Task: estimate the DFT (r2SCAN) result for bcc In.
Answer: volume per atom 26.8 Å³/atom
In the lab, In (I4/mmm) shows a volume of 26.14 Å³/atom (diffraction).

Task: estimate the DFT (PBEsol) result for Si5Ge3 [P-43m].
Answer: volume per atom 20.9 Å³/atom

Q: What does PW91 give for cubic HfSrO3?
A: The volume per atom is 14.3 Å³/atom.

Q: What does SevenNet-l3i5 (machine-learned potential) give for BiIn [P4/nmm]?
A: The volume per atom is 31.4 Å³/atom.
In the lab, it shows a volume of 29.88 Å³/atom (diffraction).

Task: estimate the DFT (PBEsol) result for NiZnRb2Cl6 [P-3m1].
Answer: volume per atom 24.4 Å³/atom

Task: estimate the GFN1-xTB (tight binding) result for SnSiGe [Cm].
Answer: volume per atom 25.8 Å³/atom

Task: estimate the DFT (PBEsol) result for MgGeN2 [R3m].
Answer: volume per atom 12.0 Å³/atom

Q: What does DFT (PBE) give for galena (PbS)?
A: The volume per atom is 27.1 Å³/atom.
When it is measured, the volume is 26.15 Å³/atom (diffraction).